Within GW (G0W0@PBE), GaN (at 6 GPa) is found to have a calculated band gap of 3.31 eV. As measured, GaN (hexagonal, P63mc) at ambient pressure has a band gap of 3.4 eV.
Li2CN2 (space group I4/mmm, No. 139) (+3.6% shear strain between [100] and [001]) was studied in HSE06@PBE, where its calculated band gap equals 4.85 eV.
Within DFT (PBEsol), Y2C (space group R-3m, No. 166) (-3% uniaxial strain along [0001]) is found to have a calculated band gap of 0.00 eV. Experimentally, unstrained Y2C (R-3m) has a band gap of 0 eV (metallic, no gap).
akimotoite (MgSiO3) was studied in GLLB-SC, where its calculated band gap equals 9.82 eV. Experiment gives MgSiO3 (enstatite, Pbca) a band gap of 8.8 eV (300 K, normal-incidence specular reflectance).
MgGeN2 (space group P3m1, No. 156) was studied in DFT (PBEsol), where its calculated band gap equals 0.21 eV. Experimentally, MgGeN2 (Pna21) has a band gap of 4.28 eV (film, optical transmittance).
Within PBE0@PBE, wurtzite BP (space group P63mc) (+2.4% biaxial strain in the (11-20) plane) is found to have a calculated band gap of 2.31 eV. In the lab, unstrained BP (F-43m) shows a band gap of 2.0 eV (298 K).
rock-salt MgTe was studied in GW (G0W0@PBE), where its calculated band gap equals 1.25 eV. In the lab, MgTe (phase not stated) shows a band gap of 3.49 eV.
Within DFT (PBE), CdZnTe2 (space group P-4m2) is found to have a calculated band gap of 0.92 eV.
Within HSE06 hybrid DFT, c-BN is found to have a calculated band gap of 5.80 eV. In the lab, BN (F-43m) shows a band gap of 6.36 eV (cubic).
Within MS2, Rb2PtGe2 (space group P-3m1, No. 164) (remark: doubtful: the gap is so narrow that the bands may be crossed or inverted) is found to have a calculated band gap of 0.03 eV.
Within HSE06 hybrid DFT, rock-salt PbS is found to have a calculated band gap of 0.92 eV. Experiment gives it a band gap of 0.41 eV (cubic, 298 K).
Within PBE+D3(BJ), antifluorite Li2S is found to have a calculated band gap of 3.76 eV.
Ti2ZrC3 (space group I4/mmm, No. 139) was studied in DFT (PBE), where its calculated band gap equals 0.00 eV.
Within GW (G0W0@PBE), cubic BAs (space group F-43m) (+3% biaxial strain in the (001) plane, other dimensions held) is found to have a calculated band gap of 1.35 eV. When unstrained BAs (zincblende, F-43m) is measured, the band gap is 1.82 eV.
Rb3KF4 (space group Pm-3m) was studied in rSCAN, where its calculated band gap equals 6.37 eV.
KSnAs (space group P6_3mc, No. 186) was studied in PBE0@PBE (remark: doubtful: the step to a band edge, which was taken from another method's bands, may not hold here), where its calculated band gap equals 1.38 eV. As measured, KSnAs (P63mc) has an optical gap of 0.65 eV (from a Tauc plot for an indirect gap, at an unstated temperature, by diffuse reflectance).
Within RPBE, antifluorite Mg2Si is found to have a calculated band gap of 0.39 eV. Measurements on it find a band gap of 0.77 eV (extrapolated to 0 K).
Within HSE06@PBE, CdZnSe2 (space group P-4m2, No. 115) (-2% uniaxial strain along [001]) is found to have a calculated band gap of 1.77 eV. In experiments on unstrained CdZnSe2 (alloy, F-43m), the band gap is 2.1 eV (experimental value quoted from Adachi's 2009 compilation).
layered LiCoO2 (space group R-3m) was studied in GW (G0W0@PBEsol), where its calculated band gap equals 1.85 eV.
zinc-blende InP (space group F-43m) was studied in HSE06@PBE, where its calculated band gap equals 1.32 eV. In experiments on InP (F-43m), the band gap is 1.3 eV (300 K).
RbO3F (space group R3m, No. 160) was studied in HSE06@PBE, where its calculated band gap equals 4.99 eV.
NaInS2 (space group C2/m, No. 12) was studied in DFT-LDA, where its calculated band gap equals 1.70 eV. Experiment gives NaInS2 (R-3m) a band gap of 2.3 eV.
Within HSE06@PBE, wurtzite ZnSe (space group P6_3mc, No. 186) is found to have a calculated band gap of 2.40 eV. When it is measured, the band gap is 2.87 eV (at 15 K, by transmission spectroscopy, on a single crystal).
CaMg2Bi2 (space group P-3m1, No. 164) was studied in WC, where its calculated band gap equals 0.52 eV.
Within PW91, Mg3ZnO4 (space group P4/mmm) is found to have a calculated band gap of 2.54 eV.
Within DFT (PBEsol), BAlN2 (space group P3m1, No. 156) is found to have a calculated band gap of 4.06 eV.
Within HSE06@PBE, PtS (space group P4_2/mmc, No. 131) is found to have a calculated band gap of 1.54 eV. Experimentally, PtS (P42/mmc) has a band gap of 0.64 eV (tetragonal, B17, polycrystal, thermal gap, p-type).
Within SCAN, TiRh3 (space group Pm-3m, No. 221) (on the lattice of HfRh3) is found to have a calculated band gap of 0.00 eV. When unstrained TiRh3 (Pm-3m) is measured, the band gap is 0 eV (a metal, no gap).
Within HSE06 hybrid DFT, GeO2 (space group I4_1/amd, No. 141) is found to have a calculated band gap of 4.29 eV. In experiments on GeO2 (rutile, P42/mnm), the band gap is 4.68 eV (10 K, optical absorption).
rutile-type MgH2 (+1% uniaxial strain along [110], other dimensions held) was studied in AM05, where its calculated band gap equals 3.48 eV.
Zr2VCN2 (space group P-3m1, No. 164) was studied in LAK (remark: doubtful), where its calculated band gap equals 0.00 eV.
AuIn2 (space group Fm-3m) (at 4 GPa) was studied in WC, where its calculated band gap equals 0.00 eV. Experimentally, AuIn2 (Fm-3m) at ambient pressure has a band gap of 0 eV (a metal, no gap).